Simulation summary

[PET-OMat-S (machine-learned potential)] Sn2Si4CGe5 (P3m1, no. 156) (remark: without LO-TO splitting): top optical phonon = 716 cm-1
[PBE+D3(BJ)] W2Mo2S7Se (P3m1) (remark: without LO-TO splitting): top optical phonon = 465 cm-1
[SevenNet-l3i5 (machine-learned potential)] GeSO3 (P21/m) (remark: doubtful: it relaxed to a cell whose proportions differ from the given one's by over 8%; without LO-TO splitting): top optical phonon = 865 cm-1
[DFT-PBEsol] ScAlO3 (C2/m) (remark: without LO-TO splitting): top optical phonon = 772 cm-1
[r²SCAN+rVV10] ilmenite-type MgSiO3 (remark: without LO-TO splitting): top optical phonon = 802 cm-1; vs measured: highest zone-centre phonon 802 cm⁻¹ (powder, 293 K, Raman spectroscopy)
[MACE-MPA-0 (machine-learned potential)] MnPtSn (P42/mmc) (remark: without LO-TO splitting): top optical phonon = 184 cm-1
[PET-OMAD-S (machine-learned potential)] GaBP2 (R3m), -2% biaxial strain in the (0001) plane (remark: without LO-TO splitting): top optical phonon = 710 cm-1
[MACE-MPA-0 (machine-learned potential)] ordered Ta0.5Nb0.5 (P4/nmm, no. 129) (remark: without LO-TO splitting): top optical phonon = 205 cm-1
[DFT-PBEsol] CuAu-ordered In0.5Ga0.5Sb, +1.2% [100] uniaxial strain (remark: without LO-TO splitting): top optical phonon = 201 cm-1
[PET-OMat-S (machine-learned potential)] indium gallium aluminum antimonide InGaAlSb3 (P3m1, no. 156) (remark: without LO-TO splitting): top optical phonon = 302 cm-1
[PET-OMat-S (machine-learned potential)] iridium palladium silicide IrPd3Si4 (Pm, no. 6) (remark: without LO-TO splitting): top optical phonon = 393 cm-1
[MACE-MPA-0 (machine-learned potential)] hafnium tin telluride HfSnTe4 (Imma, no. 74) (remark: without LO-TO splitting): top optical phonon = 144 cm-1
[MACE-MPA-0 (machine-learned potential)] zinc chromium oxide ZnCr2O4 (Fd-3m, no. 227) (remark: not the ground state; without LO-TO splitting): top optical phonon = 610 cm-1; vs measured: highest zone-centre phonon 692 cm⁻¹ (cubic spinel, single crystal, Raman scattering)
[PET-OMAD-S (machine-learned potential)] A15 V3Ge (Pm-3n, no. 223) (remark: without LO-TO splitting): top optical phonon = 266 cm-1
[PBEsol+U] SrCdZnAs2 (P3m1) (remark: without LO-TO splitting): top optical phonon = 193 cm-1
[PET-OMat-S (machine-learned potential)] cubic fluorite SnO2 (remark: without LO-TO splitting): top optical phonon = 504 cm-1; vs measured: SnO2 (rutile (cassiterite), P42/mnm): highest zone-centre phonon 773 cm⁻¹ (Raman)
[PET-OMAD-S (machine-learned potential)] K2TaAsO6 (Fm-3m, no. 225) (remark: without LO-TO splitting): top optical phonon = 839 cm-1
[MACE-MPA-0 (machine-learned potential)] niobium oxide NbO (Pm-3m, no. 221), (001) in-plane biaxial strain of +2% (remark: without LO-TO splitting): top optical phonon = 463 cm-1
[rVV10] graphite (C) (P63/mmc, no. 194) (remark: without LO-TO splitting): top optical phonon = 1499 cm-1; vs measured: highest zone-centre phonon 1588 cm⁻¹ (graphite, E2u intralayer mode, IR active, infrared reflectance)
[PET-OMat-S (machine-learned potential)] GaB5N5P (P3m1, no. 156) (remark: without LO-TO splitting): top optical phonon = 1205 cm-1
[SevenNet-l3i5 (machine-learned potential)] iron cobalt palladium boride FeCoPd2B4 (Pm, no. 6) (remark: doubtful: it relaxed to a cell whose proportions differ from the given one's by over 8%; without LO-TO splitting): top optical phonon = 813 cm-1
[MACE-MPA-0+D3(BJ) (machine-learned potential)] strontium hafnium zirconium oxide Sr2HfZrO6 (Amm2, no. 38) (remark: without LO-TO splitting): top optical phonon = 804 cm-1
[DFT-PBE] scandium indium nitride Sc4In3N7 (C2/m, no. 12), +1% [010] uniaxial strain (remark: without LO-TO splitting): top optical phonon = 562 cm-1
[MACE-MPA-0 (machine-learned potential)] HfTa3Si4 (Pmma) (remark: without LO-TO splitting): top optical phonon = 385 cm-1